First-principles data

Calculations on KH2PO3Te (space group Cm) with DFT-PBEsol yield a formation energy per atom of -1.44 eV/atom.

Calculations on PtCuGaCd (space group F-43m) with RPA@r2SCAN yield a formation energy per atom of -0.26 eV/atom.

With AM05, we obtain for LuY5Bi6 (space group C2/m) a calculated electronic band gap of 0.00 eV.

Calculations on ZnHg3S2Se2 (space group Cmm2) (-3% uniaxial deformation along [100]) with PET-OMat-S+D3(BJ) (machine-learned potential) yield a strain energy of 3.278 meV atom⁻¹ and a σ_uniaxial (tensile > 0) of -1.278 GPa.

Calculations on NbVTiN3 (space group P3m1) with MACE-MPA-0 (machine-learned potential) yield a c44 of 179.5 GPa, a Hill-averaged Poisson ratio of 0.296, a longitudinal sound velocity vl (polycrystalline) of 7.991 km/s, a transverse wave speed cT in a polycrystalline solid of 4.298 km/s and a θD^el of 671.0 K.

Calculations on Ba4ZnO5 (space group I4) with DFT-r2SCAN yield a me* of 0.42 m₀.

Calculations on Cu2Rh4HfSi (space group P4/mmm) with optB88-vdW yield a formation energy per atom of -0.57 eV/atom.

Calculations on BaIn6Si2 (space group P4/mmm) with r2SCAN+SOC yield a volume per atom of 26.0 Å^3/atom.

Calculations on InBPSb (space group P2221) with DFT-r2SCAN yield a calculated electronic band gap of 0.00 eV.

Calculations on TiNbN (space group P4/nmm) with DFT-r2SCAN yield an average DOS within approximately ±0.2 eV of the Fermi level of 0.378 states/eV per atom, a Voigt–Reuss–Hill shear modulus of 85.56 GPa, a VRH-averaged elastic modulus E of 225.9 GPa, a c11 of 376.3 GPa, a c12 of 171.6 GPa and a c13 of 142.7 GPa.

With DFT-PBEsol, we obtain for Ni2ZrSi2 (space group I4/mmm) an incompressibility of 185 GPa.

Calculations on IrCo3Ti2 (space group R-3m) with PBEsol+SOC yield a calculated electronic band gap of 0.00 eV.

Calculations on Mo4CrMn3 (space group P4/mmm) (+2% biaxial strain in the (001) plane) with MACE-MPA-0 (machine-learned potential) yield a strain energy of 10.67 meV atom⁻¹ and a direction-averaged in-plane stress σip (positive for tension) of 6.178 GPa.

Calculations on ScInO3 (space group Pmn21) with TPSS (remark: doubtful: it includes the strain energy of another functional's geometry) yield a formation energy per atom of -2.44 eV/atom.

Calculations on In4Ga4SeSTe6 (space group Pm) with DFT-PBEsol yield a volume per atom of 25.2 Å^3/atom.

With PET-OMat-S (machine-learned potential), we obtain for AuPt4Mn5 (space group P4/mmm) (remark: not the ground state) a Voigt–Reuss–Hill shear modulus of 57.60 GPa, a VRH-averaged elastic modulus E of 151.7 GPa, a c11 of 210.5 GPa, a c12 of 64.01 GPa, a c13 of 128.7 GPa and a c33 of 194.7 GPa.

With DFT-r2SCAN, we obtain for Ag6Pd (space group R-3m) (under 10 GPa) an average DOS within approximately ±0.2 eV of the Fermi level of 0.243 states/eV per atom.

Calculations on C14H14N4O4 (space group P-1) (under 2 GPa) with PET-MAD-S 1.6+D3(BJ) (machine-learned potential) yield a volume per atom of 8.2 Å^3/atom. Experimentally, C14H14N4O4 (P-1) at ambient pressure has a volume of 9.93 Å³/atom (298 K, diffraction).

Calculations on Pd2CoTi2Si4 (space group P-3m1) with DFT-PBEsol yield a minimum optical phonon frequency ω_min at the Γ point (imaginary modes negative) of 58.09 cm⁻¹.

Calculations on Au2HgSnS2Te2 (space group Fmm2) with DFT-PBEsol yield a volume per atom of 27.9 Å^3/atom.

With DFT-r2SCAN, we obtain for YSeF (space group P63/mmc) (on the lattice of YSF) a me* of 0.57 m₀.

With r2SCAN+D3(BJ), we obtain for CdPO2F (space group P21/m) a me* of 1.24 m₀.

With optB88-vdW, we obtain for La2IrO5 (space group I4/m) (+1.6% biaxial strain in the (100) plane, other dimensions held) an average DOS within approximately ±0.4 eV of the Fermi level of 0.628 states/eV per atom.

Calculations on Pt3RhLa2Si4 (space group P-4m2) with PET-OMAD-S (machine-learned potential) yield a Voigt–Reuss–Hill shear modulus of 50.79 GPa, a VRH-averaged elastic modulus E of 136.4 GPa, a c11 of 203.8 GPa, a c12 of 108.5 GPa, a c13 of 117.4 GPa and a c33 of 212.2 GPa.